DFT results

## hexagonal Mn3Rh2Al3 intermetallic (P-6m2)
PBEsol results
remark: doubtful: it includes the strain energy of another functional's geometry
formation energy per atom: -0.23 eV/atom

## Ga4TeSe3 (P-3m1), +2.25% shear strain between [11-20] and [0001]
rev-vdW-DF2 results
elastic strain energy: 0.346 meV/atom
σ_shear: 0.192 GPa

## B32 LiIn, at the lattice parameters of LiCd
PET-OMAD-S (machine-learned potential) results
wavenumber of the lowest-lying optical phonon at the Brillouin zone centre (negative if imaginary): 149.6 cm-1

## orthorhombic hafnium tantalum niobium carbide HfTa2Nb2C5 (Imm2), (001) biaxial strain, ε = +2%
LDA results
theoretical energy band gap: 0.00 eV

## CuPt-ordered InGaP2
CHGNet 0.3.0 (machine-learned potential) results
wavenumber of the lowest-lying optical phonon at the Brillouin zone centre (negative if imaginary): 48.13 cm-1

## trigonal SiGe11 (P3m1)
PBEsol results
remark: without LO-TO splitting
highest optical phonon frequency at Γ: 380 cm-1

## trigonal SnSi3C4 (P3m1)
PBEsol results
average volume per atom: 11.7 A^3/atom

## AgBiO2 (R-3m)
SevenNet-0 (machine-learned potential) results
average volume per atom: 19.0 A^3/atom

## Lu2ScInN4 (I-4m2), -1.5% biaxial strain in the (110) plane
PBEsol results
average volume per atom: 12.2 A^3/atom

## cubic Li2LaSn intermetallic (Fm-3m)
PBE results
formation energy per atom: -0.50 eV/atom

## trigonal Sn2GeSeTe2 (P3m1)
PBEsol results
stiffness matrix element C33: 56.34 GPa
stiffness matrix element C44: 35.25 GPa
ν_H: 0.244
longitudinal wave speed c_L in a polycrystal: 3.533 km s⁻¹
shear sound speed (polycrystalline): 2.057 km s⁻¹
elastic-constant Debye temperature T_D: 224.2 K

## Li2CS3 (P63/mcm)
MACE-MPA-0 (machine-learned potential) results
formation energy per atom: -0.55 eV/atom

## rhombohedral lithium vanadium oxide Li8VO6 (R-3), at a pressure of 2.5 GPa
LAK results
density of states within about 0.4 eV of the Fermi energy: 0.185 states/eV per atom
near-E_F spin polarization: 100 %
maximum atom-resolved spin moment: 1.006 μ_B

## CrAsSe4, sheet, +1.5% biaxial strain in its plane
PBEsol results
mean distance to the closest neighbouring atom: 2.482 angstrom
geometric thickness (center to center of the outermost atoms): 2.930 angstrom
shortest bond length from Cr to its first coordination sphere: 2.457 angstrom
largest Cr–ligand distance in the first coordination shell: 2.471 angstrom

## cubic Co (Fm-3m)
r2SCAN results
average volume per atom: 10.9 A^3/atom
experiment: volume = 11.13 Å³/atom (291 K, diffraction)

## rhombohedral AgSnTeSe (R3m)
PBE+D3(BJ) results
remark: doubtful: it includes the strain energy of another functional's geometry
formation energy per atom: -0.24 eV/atom

## Ta2NbN3 (P-62m), +1% uniaxial strain along [0001]
PBEsol results
a-axis length: 5.176 angstrom
unit-cell parameter c: 5.851 angstrom
D_calc: 12.15 g/cc
mean distance to the closest neighbouring atom: 2.075 angstrom
shortest bond length from Ta to its first coordination sphere: 2.031 angstrom
largest Ta–ligand distance in the first coordination shell: 2.157 angstrom

## trigonal Sn2GeC5 (P3m1)
SevenNet-l3i5 (machine-learned potential) results
formation energy per atom: 1.20 eV/atom

## orthorhombic Cs4ClBr3 (Cmmm)
PBE+D4 results
theoretical smallest direct gap: 4.336 eV

## monoclinic zirconium platinum silicide Zr3PtSi4 (Pm)
LDA results
density of states within about 0.2 eV of the Fermi energy: 0.503 states/eV per atom

## tetragonal iron selenide FeSe (P4/nmm), ε = +3% along [110], all other strain components zero
rev-vdW-DF2 results
remark: doubtful
density of states within about 0.2 eV of the Fermi energy: 0.724 states/eV per atom
Fermi-surface average of v_F: 2.452 10⁵ m/s
elastic strain energy: 7.294 meV/atom
uniaxial normal stress (compression negative): 4.224 GPa

## Sr2CuWSe6 (Fm-3m)
PET-OMAD-S (machine-learned potential) results
average volume per atom: 24.0 A^3/atom

## rhombohedral Ba3Mg2CdB3O9F3 (R3)
PBE results
average volume per atom: 14.5 A^3/atom

## trigonal indium gallium selenide In3GaSe4 (P3m1)
LDA results
G_H: 15.31 GPa
aggregate Young's modulus Y (VRH): 39.15 GPa
stiffness matrix element C11: 75.98 GPa
stiffness matrix element C12: 24.20 GPa
stiffness matrix element C13: 12.33 GPa